Computed values

formula & space group & case & functional & remark & result & experiment \\
\hline
InAl$_{5}$Sb$_{6}$ & #156 & germanium dopant on an indium site (Ge$_\text{In}$), 1 in every 4 substituted & vdW-DF2 & doubtful: it includes the strain energy of another functional's geometry & substitutional energy 0.68 eV & - \\
GaAl$_{2}$N$_{3}$ & #119 & (100) slab, 6.3 Å slab & TM & - & theoretical smallest valence-to-conduction band gap at the same k-point 2.235 eV & GaAl2N3 (alloy, P63mc): band gap = 4.87 eV (film, optical transmittance and reflectance) \\